HSE06 run on Zn4SSe2Te (Pmm2, No. 25), under +2.4% shear between [100] and [010] finished: calculated Eg = 1.99 eV
HSE06 run on PbSnSSe (R3m, No. 160), at 2 gigapascals (remark: doubtful: the gap is so narrow that the bands may be crossed or inverted) finished: calculated Eg = 0.13 eV
HSE06 run on RbMgAgTe2 (I-4m2), on the lattice of CsMgAgTe2 finished: calculated Eg = 2.19 eV
r2SCAN run on Nb2MoRu4Ir (P4/mmm) finished: calculated Eg = 0.00 eV
r2SCAN run on LaYTe2F2 (P2/m, No. 10) finished: calculated Eg = 1.01 eV
HSE06 run on HgSiF6 (R-3, No. 148) finished: calculated Eg = 5.27 eV
LDA (VWN) run on pyrite-type MgO2, (001)-plane biaxial strain: -4.5%, cell clamped out of plane finished: calculated Eg = 4.28 eV [observed: MgO2 (Pa-3): optical gap 4.41 eV (nanostructure, UV-Vis absorption)]
MS0 run on HfSnS4 (P-3m1, No. 164) finished: calculated Eg = 1.44 eV
PBEsol+DMFT run on V2Fe3Al (P4/mmm, No. 123) finished: calculated Eg = 0.00 eV
r2SCAN run on GeSi5C6 (R3) finished: calculated Eg = 2.69 eV
evGW@r2SCAN run on YTaN2O (Pmc21, No. 26) finished: calculated Eg = 2.60 eV [observed: YTaN2O (alloy, Pnma): band gap 2.1 eV (diffuse reflectance)]
HSE06 run on Ba2SrSO6 (Fm-3m, No. 225) finished: calculated Eg = 5.60 eV
HISS run on MgCdSe2 (Cm, No. 8) finished: calculated Eg = 2.88 eV
PBEsol run on BaCu2InS4 (I222, No. 23) finished: calculated Eg = 0.00 eV
HSE06 run on Pt5Al (P-62m, No. 189), lattice fixed to that of Pt5In finished: calculated Eg = 0.00 eV
HSE06 run on SnHgS2 (C2, No. 5) finished: calculated Eg = 0.56 eV